First-principles data

formula & space group & case & theory & remark & result & observed \\
\hline
ordered Sc0.5Al0.5N & No. 156 & carbon substitutional on nitrogen (next to 3 Al and 1 Sc), 1 out of 18 & PBE & doubtful & net spin moment of the cell 1 μB & - \\
Al5InN2P4 & Pm & - & PBE0 & - & calculated band gap 2.1 eV & - \\
Pt2Ni3 & C2/m & (100) surface, 7.5 Å film & MEAM (force field) & - & surface energy 2.0 J/m² & - \\
ordered Rb0.5K0.5Re2As2 & No. 12 & - & PET-OMat-S (machine-learned potential) & doubtful: it relaxed to a cell whose proportions differ from the given one's by over 8% & lowest optical phonon at the zone centre (negative if imaginary) 49.30 cm⁻¹ & - \\
Ag2PbO2 & No. 15 & nitrogen substitutional on oxygen, doped with 12.5% nitrogen & AM05 & doubtful: the moment doesn't fit the electron count, so bands are partly filled on this k-mesh & net spin moment of the cell 0.778 μB; largest spin moment on one atom 0.333 μB & - \\
Be4TiV & No. 216 & - & SevenNet-0 (machine-learned potential) & - & bulk modulus 125 GPa & - \\
ordered Sn0.5Ge0.5O2 & No. 65 & (100) slab, 12.9 Å thick film & PBEsol & - & mean distance to the nearest neighbour 1.912 Å; distance between the film's outermost nuclei 12.57 Å; shortest distance between two atoms 1.811 Å & - \\
HfSSe & No. 156 & nanosheet, 1 layer thick & HSE06@PBE & - & electron affinity 4.6 eV & - \\
Fe2CoPt & Cmcm & - & WC & - & density of states within about 0.2 eV of the Fermi level 0.784 states/eV per atom; spin polarisation near the Fermi level -56.88 %; largest spin moment on one atom 2.771 μB & - \\
hexagonal ZnSe & - & - & MACE-MPA-0 (machine-learned potential) & - & volume 24 Å³ per atom & volume 22.39 Å³/atom (diffraction) \\
BaTiSi3O9 & P-6c2 & neutral Li interstitial, 28-atom cell & PBEsol & - & net spin moment of the cell 1 μB; largest spin moment on one atom 0.464 μB & - \\
TaZrS4 & No. 10 & neutral antisite tantalum on the zirconium sublattice, cell size N_atoms = 24 & LDA & - & density of states within about 0.4 eV of the Fermi level 0.412 states/eV per atom & - \\
Mg2ZnO3 & No. 187 & gallium substitutional on zinc, 1 out of 6 & r2SCAN & - & lattice constant a 3.485 Å; lattice constant c 12.76 Å; mean distance from the doped site to its 5 nearest neighbours 1.975 Å; change in volume per atom 0.867 % & - \\
corundum-type Ga2O3 & - & neutral missing oxygen atom, Ga-rich case, periodic cell with 40 atoms & PBEsol & - & formation energy 1.6 eV & - \\
B2 CoFe & - & neutral missing iron atom, Co-rich case, periodic cell with 32 atoms & PBEsol & - & formation energy 1.7 eV & - \\
CdZnSe2 & Cm & (010) surface, 10.3 Å film & PBEsol & - & electron affinity 4.2 eV & - \\
stishovite (SiO2) & P42/mnm & (001) surface, 5.4 Å film & HSE06@PBE & - & calculated band gap 6.2 eV & bulk SiO2 (P42/mnm): optical gap 8.75 eV (single crystal, 290 K, optical absorption threshold) \\
rock-salt ScN & - & neutral missing scandium atom, cell size N_atoms = 32 & PBE & - & mean outward shift of the defect site's first shell of neighbours 0.129 Å; largest shift of a host atom 0.129 Å & - \\
cubic K2PtBr6 & Fm-3m & (111) surface, 17.3 Å film & LDA & - & electron affinity 5.4 eV & - \\
CaGeSi & No. 160 & - & r2SCAN & - & formation energy -0.5 eV per atom & - \\
AlAs & - & neutral antisite arsenic on the aluminum sublattice, cell size N_atoms = 32 & PBE & - & calculated widest gap near the Fermi level 0.529 eV; calculated gap between filled and empty levels 0.529 eV & undoped AlAs (F-43m): band gap 2.16 eV (approximate) \\
Sn3Se2S4 & No. 2 & nanosheet, 2 layers thick & PBE+D3(BJ) & - & electron affinity 5.2 eV & - \\
LaYNb2O8 & C2 & neutral O vacancy (site 1 of 4), 24-atom cell, from the pure elements & PBE & - & formation energy 5.7 eV & - \\
ordered Hf0.5Zr0.5O2 & No. 59 & (010) slab, 8.9 Å thick film & PBEsol & - & mean distance to the nearest neighbour 2.049 Å; distance between the film's outermost nuclei 7.291 Å; shortest distance between two atoms 1.998 Å & - \\
CdPb2Cl6 & No. 162 & - & LDA & - & bulk modulus 50 GPa & - \\
α-SnO & - & bismuth substitutional on tin, 1 out of 16 & PET-OMat-S (machine-learned potential) & doubtful: it includes the strain energy of another functional's geometry & substitution energy 1.3 eV & - \\
GaVC2 & No. 186 & - & LDA & doubtful: it includes the strain energy of another functional's geometry & formation energy 0.5 eV per atom & - \\
KCl & - & (110) film, about 9 Å thick & HSE06@PBE & - & electron affinity 1.2 eV & - \\
Cd4TeSe3 & P-43m & - & PBEsol & - & highest zone-centre vibration of the computed cell 177.4 cm⁻¹; energy of mixing from CdTe and CdSe in the F-43m structure 10.59 meV/atom & - \\
TiMoSi2 & - & slab cut parallel to the (100) plane, ≈8-Å-thick layer with the outermost Ti substituted by Hf, indices in the ordered crystal's lattice basis & rev-vdW-DF2 & - & density of states within about 0.2 eV of the Fermi level 0.613 states/eV per atom & - \\
NiCu2 & - & slab cut parallel to the (111) plane, roughly 13 Å in thickness, outermost Cu sites occupied by Pt & PBE & - & density of states within about 0.2 eV of the Fermi level 1.002 states/eV per atom; spin polarisation near the Fermi level -54.76 %; largest spin moment on one atom 0.690 μB & - \\
δ′-NbN & P63/mmc & - & PBEsol & - & volume 10 Å³ per atom & volume 10.55 Å³/atom (diffraction) \\